Computed values

1. Al5Rh4Ir [P4/mmm], neutral Al-on-Ir antisite defect, 40-atom simulation cell, with respect to the elemental phases: r²SCAN+SOC (remark: doubtful: it includes the strain energy of another functional's geometry) formation enthalpy 2.45 eV
2. IrAsTe, (010) film, about 12 Å thick: optB88-vdW ionisation energy 5.19 eV
3. Li2Cu6ZrTiTe8 [F-43m]: PBEsol onset energy of strong light absorption (abs. coeff. 10/μm) 1.719 eV, reflectivity at 589 nm 41.03 %, optical constant n at 589 nm 4.021, imaginary refractive index (589 nm) 1.436, optical constant n at 193 nm 1.904, imaginary refractive index (193 nm) 1.968
4. MoWTa2S8 [P-6m2], Sb-on-S substitution (site 2 of 4), x_Sb = 3.12%: r2SCAN DOS within ~0.4 eV of E_F 0.420 states/eV per atom
5. Hf15Te10Br2 [Cm], intermediate defect pair: PBEsol (remark: doubtful) E_int of the pair (< 0 for attraction) -0.016 eV
6. La4AsN3 [Pm-3m]: MACE-MPA-0 (machine-learned potential) Debye temperature from elastic constants 349.0 K
7. MoO2, thin film exposing the (111) face, ~8 Å thick, outermost O replaced by S: HSE06 (remark: doubtful: the run may have ended in a false, metastable or unconverged electronic or spin state) net spin moment 0.22 μB per atom
8. Ag5Pt7(100) [P2/m], 11.9 Å thick film: r2SCAN DOS within ~0.2 eV of E_F 0.782 states/eV per atom
9. orthorhombic TiBaO3, Ir-on-Ti substitution, 1-in-6 replacement: HSE06 calculated occupied-unoccupied gap 1.492 eV, total magnetization of the cell 1 μ_B, maximum spin magnetic moment on a single atom 0.523 μ_B
10. GaCuZr [Pnma]: PBEsol (remark: without LO-TO splitting) highest phonon wavenumber at q = 0 (without LO–TO splitting) 270 1/cm
11. NaZr2TiF11 [C2/m], neutral O interstitial, 30-atom cell, from the pure elements: SOGGA (remark: doubtful: it includes the strain energy of another functional's geometry) formation enthalpy -5.08 eV
12. IrTi3(010) [Immm], 4.4 Å thick film: LDA DOS within ~0.2 eV of E_F 1.754 states/eV per atom
13. Ga2AlB5N8 [Pm], neutral Li interstitial, 32-atom cell, from the pure elements: HSE06 (remark: doubtful: it includes the strain energy of another functional's geometry) formation enthalpy 3.29 eV
14. Ru2SrBaO6 [Imm2]: SCAN DOS within ~0.4 eV of E_F 0.805 states/eV per atom, maximum spin magnetic moment on a single atom 0.000 μ_B
15. AgIrSc2 [P4/mmm], Pb-on-Ag substitution, 1-in-8 replacement: r2SCAN energy of substitution 0.24 eV
16. ordered GaAs0.8Sb0.2 [I-4]: PBEsol E_f -0.27 eV/atom
17. IrV6Ge [Pm-3], neutral vanadium-on-Ge antisite defect, 32-atom simulation cell, with respect to the elemental phases: r²SCAN+SOC formation enthalpy 0.87 eV
18. CrGe2F6 [P-1]: r²SCAN+rVV10 maximum spin magnetic moment on a single atom 3.326 μ_B
19. ordered MoAs0.25P1.75 [P1]: LDA (remark: doubtful: it includes the strain energy of another functional's geometry) enthalpy of mixing ΔH_mix from the Cmc21 end members MoP2 and MoAs2 -1.119 meV/atom
20. NiScMg(110) [P4/mmm], 9.0 Å thick film: HSEsol E_vac − E_F 3.61 eV
21. Zr2Hf6N(111) [Fm-3m], 15.4 Å thick film: HSE06 E_vac − E_F 4.66 eV
22. OsGa2 [Fddd], (001) surface, 6.5 Å film: WC E_vac − E_F 4.67 eV
23. Ni6LaSi4 [P-6m2], In-on-Si substitution (9-fold site), 1-in-12 replacement: r2SCAN energy of substitution 1.83 eV
24. KGdPdO3 [C2/m]: PBEsol V/N 14.8 Å³/atom [experiment: volume = 15.04 Å³/atom (294 K, diffraction)]
25. NbTa2Si3C6 [P3m1], neutral Si-on-C antisite defect (site 1 of 6), 36-site supercell: HSE06 DOS within ~0.4 eV of E_F 0.159 states/eV per atom
26. SrNiCu2 [R-3m]: r²SCAN+rVV10 E_f -0.01 eV/atom
27. Fr2NaAsBr6 [Fm-3m]: HSE06 E_f -1.34 eV/atom
28. theta-Al2O3(100) [C2/m], 5.7 Å thick film: LDA (remark: doubtful: it includes the strain energy of another functional's geometry) specific surface energy 0.91 J m⁻² [experiment: Al2O3 (phase not stated): mean surface energy = 0.905 J/m² (face)]
29. Sc2Ge2Se5(010) [Cm], 10.9 Å thick film: PBEsol electron affinity 3.76 eV
30. CaCO3(001) [P-1], 12.5 Å thick film: HISS electron affinity 0.79 eV
31. HfZr2Ti2N5 [Immm]: PBEsol Debye temperature from elastic constants 687.1 K
32. SrCuZn3 [Cmcm], (100) surface, 9.0 Å film: r²SCAN+D3(BJ) specific surface energy 1.08 J m⁻²